DFT results

SnRhBaGe$_2$ (space group I4mm, no. 107), constrained to the BaNiSnGe$_2$ lattice by AM05 → mean density of states in a window of roughly ±0.2 eV centred on E$_F$ 0.336 states/eV per atom
rock-salt TaC (space group Fm-3m), +3% uniaxial strain along [110] by r2SCAN meta-GGA → atomic volume 11.3 Å³ per atom [measured: unstrained TaC (Fm-3m): volume 11.04 Å³/atom (diffraction)]
Mg$_3$CaO$_4$ (space group Cmmm, no. 65) by DFT (PBEsol) → total (electronic + ionic) dielectric constant 13.3
AlGa$_3$NAs$_3$ (space group Pmm2, no. 25) by HSE06 hybrid DFT → calculated smallest valence-to-conduction band gap at the same k-point 0.803 eV